Simulation summary

With PBEsol, we obtain for chromite (FeCr2O4) (+1% [110] uniaxial strain) a highest spin moment of any atom of 3.019 Bohr magnetons, an energy relative to the unstrained structure of 0.619 meV/atom and a uniaxial tensile stress (negative in compression) of 1.960 GPa.
With non-SCC DFTB (tight binding), we obtain for β-Si3N4 (space group P63/m) (under an applied pressure of 4 GPa) a min. optical phonon freq. at Γ (imag. as negative) of 126.5 1/cm.
Calculations on ZrSi3C2Ge2 (space group P3m1) (under an applied pressure of 6 GPa) with GFN1-xTB (tight binding) yield an atomic volume of 16 Å³/atom.
With PBE+D3(BJ), we obtain for HfSn2S5Se (space group P3m1) an atomic volume of 23 Å³/atom.
Calculations on Ni5Au8Ag2 (space group Pnnm) with PBE yield an atomic volume of 15 Å³/atom.
With PBEsol, we obtain for Ge5HfN8 (space group I-4) an atomic volume of 12 Å³/atom.
With vdW-DF-cx, we obtain for Co2ZnO3 (space group C2/m) (AFM, alternating (010) planes) a net magnetic moment μ of 0.0 μB per atom.
Calculations on CdMnSe2 (space group Pm) with LDA (VWN) yield a me* of 0.13 mₑ.
With PET-OMat-S (machine-learned potential), we obtain for δ-WC (remark: without LO-TO splitting) a top zone-centre optical mode of 613 1/cm.
With r²SCAN+D3(BJ), we obtain for t-Se (+3% equibiaxial strain in (0001)) (remark: without LO-TO splitting) a top zone-centre optical mode of 243 1/cm. In the lab, unstrained Se (P3221) shows a highest zone-centre phonon of 237 cm⁻¹ (Raman-active A1 mode).
With vdW-DF-C09, we obtain for LuFe6Ge3Si3 (space group P-6m2) (+1.6% [0001] uniaxial strain) a net magnetic moment μ of 0.6 μB per atom.
Calculations on BaCaHg2O4 (space group P4/mmm) with PBE yield an electronic DOS in a window of about ±0.2 eV centered on the Fermi energy of 0.140 states/eV per atom.